Compound  Symmetry  System  Theory  Remark  Result  measured
AlCu3Ti2  P63/mmc  Sn substitutional on Al (Sn_{Al}), 1-in-6 replacement  PBEsol  -  electronic density of states near the Fermi level (within about 0.4 eV) 0.879 states/eV per atom; degree of spin polarisation around EF 18.08 %; total spin moment ms of the cell 15.87 μ_B; maximum local spin moment 1.032 μ_B  -
Nb4Sc3LuSi4  I4mm  -  PET-MAD-S 1.6 (machine-learned potential)  -  highest Γ-point phonon frequency of the simulation cell 317.8 cm⁻¹  -
AlIn2P2As  P3m1  -  r2SCAN  -  unit-cell edge length a 4.117 Å; cell length c 20.25 Å  -
(001)-oriented NbO2 surface  P21/c  slab thickness = 5.1 Å  HSE06  -  calculated Eg^dir 1.435 eV  -
MoWSSe3  Pmc21  2D form, N = 2 layers  rVV10  doubtful  ionisation energy 5.53 eV  -
(11-20)-oriented AlTi4SiC2 surface  P-6m2  slab thickness = 6.1 Å  HSE06  doubtful: it includes the strain energy of another functional's geometry  surface energy γ 2.62 J m⁻²  -
Sn3S4Se2  R3  -  rVV10  -  cell volume per atom 24.7 Å³ per atom  -
TaZrTiSe6  R3  2D form, number of layers: 1  vdW-DF-cx  -  work function φ 5.14 eV  -
monoclinic Pt3Si  -  As substitutional on Si (As_{Si}), 1-in-8 replacement  rev-vdW-DF2  doubtful: it includes the strain energy of another functional's geometry  substitution energy E_sub 1.80 eV  -
Pt2Si  P31m  W substitutional on Pt (W_{Pt}) (4-fold site), 1-in-18 replacement  PBEsol  -  substitution energy E_sub 2.45 eV  -
(10-10)-oriented CoMnGe surface  P63/mmc  slab thickness = 13.9 Å  LDA  doubtful: it includes the strain energy of another functional's geometry  surface energy γ 2.50 J m⁻²  -
GaRuV  I4mm  Mn substitutional on vanadium (Mn_{V}), 1-in-9 replacement  r2SCAN  -  substitution energy E_sub 0.41 eV  -
Ga2Al5BAs8  Fmm2  neutral As vacancy (site 2 of 4), 32-atom cell  HSEsol  doubtful: a hybrid seldom loses a moment, so this one has probably kept a false state from its start  calculated largest Eg near the Fermi energy 1.095 eV; calculated HOMO-LUMO gap 0.000 eV; total spin moment ms of the cell 0.000 μ_B; maximum local spin moment 0.000 μ_B  -
(100)-oriented Cr2ScYO8 surface  I-4m2  slab thickness = 3.5 Å  r2SCAN  -  electronic density of states near the Fermi level (within about 0.2 eV) 0.317 states/eV per atom; degree of spin polarisation around EF 100 %; maximum local spin moment 0.898 μ_B  -
ZnAg2Cl4  I-4  neutral Cl-site vacancy (V_{Cl}), 35-atom supercell, elemental reference states  r2SCAN  -  formation enthalpy 3.09 eV  -
KTlCl4  I41/a  -  WC  -  cell volume per atom 30.5 Å³ per atom  volume 30.33 Å³/atom (diffraction)
PtSn3S8  R-3m  2D form, number of layers: 1  HSE06+D3  -  ionisation energy 7.10 eV  -
In4NPAs2  P-42m  neutral In vacancy, 32-atom cell, from the pure elements  PBEsol  -  formation enthalpy 2.91 eV  -
AlZnLa3S7  P63  Ca substitutional on La (Ca_{La}), 1-in-12 replacement  PET-MAD-S 1.6 (machine-learned potential)  -  substitution energy E_sub 1.65 eV  -
FeNa2Br4  Cmmm  -  HSE06  doubtful  lattice parameter b 11.67 Å; cell length c 4.019 Å  -
Ta3Mo  I4/mmm  neutral Ta vacancy (site 3 of 3), 32-atom cell, Mo-rich  HSE06  doubtful: it includes the strain energy of another functional's geometry  formation enthalpy 2.87 eV  -
AlCrIn2O6  R3  -  LDA  -  total magnetic moment per atom 0.30 μ_B/atom  -
(100)-oriented Cu4Au3Rh surface  C2/m  slab thickness = 10.0 Å  r2SCAN+SOC  doubtful: it includes the strain energy of another functional's geometry  surface energy γ 1.60 J m⁻²  -
Nb4C2SiGe  P-6m2  -  PBEsol  -  electronic density of states near the Fermi level (within about 0.4 eV) 0.396 states/eV per atom  -